Computed values

Q: What does r²SCAN give for orthorhombic magnesium silicon arsenide (Pna21)?
A: The ρ is 3.57 g/cm³, the E_hull (compound itself excluded from the hull) is -18 meV/atom and the energy of cohesion is 3.45 eV atom⁻¹.

Task: estimate the r²SCAN result for Fe2Co2H (I4/mmm).
Answer: cell volume per atom 10 A^3/atom

Task: estimate the r²SCAN result for tetragonal Ba2 Ca1 Cs1 F7 (P4/mbm).
Answer: net magnetic moment μ 0.0 μ_B/atom

Task: estimate the diffusion Monte Carlo on cohesion (with LDA's fixed nodes) result for CaBeC (Pnma).
Answer: DMC cohesive energy 4.31 eV atom⁻¹

Q: What does GGA-PBEsol give for La2Cr2C3 (C2/m)?
A: The cell volume per atom is 15 A^3/atom.

Task: estimate the r²SCAN result for hexagonal Ba2 Mn2 O1 Sb2 (P63/mmc).
Answer: cell volume per atom 28 A^3/atom
As measured, it has a volume of 27.50 Å³/atom (diffraction).

Q: What does r2SCAN+rVV10 give for NaLaS2 (I41/amd)?
A: The net magnetic moment μ is 0.0 μ_B/atom.

Q: What does r2SCAN+U give for Mn7O12 (Im-3)?
A: The formation enthalpy is -1.9 eV atom⁻¹.

Task: estimate the r²SCAN result for cubic Co2 Mg1 Mn3 Ni2 (Pn-3m).
Answer: ρ 7.27 g/cm³, energy of cohesion 3.92 eV atom⁻¹ and Fermi-level density of states 0.56 per eV per atom

Q: What does r²SCAN give for LiNbO3-type lithium osmate?
A: The calculated minimum direct band gap is 0.87 eV.

Task: estimate the HSE result for Sr3NiRu2O9 (P-3c1).
Answer: cell volume per atom 12 A^3/atom

Task: estimate the r2SCAN+rVV10 result for CsSbSe2 (P21/c) (gap: HSE06, wavelength: 589, thickness: 500).
Answer: calculated Kane energy parameter of the lowest vertical band-to-band transition 0.00 eV

Q: What does r²SCAN give for NiAlGe (I4/mmm)?
A: The cell volume per atom is 15 A^3/atom.

Task: estimate the r²SCAN result for orthorhombic Cs4 K2 O6 (Immm).
Answer: net magnetic moment μ 0.0 μ_B/atom

Q: What does r2SCANh give for LiYOTe (P4/nmm)?
A: The net magnetic moment μ is 0.0 μ_B/atom.

Task: estimate the r2SCAN linear response result for monoclinic Au1 F6 V1 (P2/m).
Answer: magnon bandwidth from linear-response theory 467 meV, Weiss temperature from linear-response exchange parameters -68 K and magnon velocity from linear response 55.0 km s⁻¹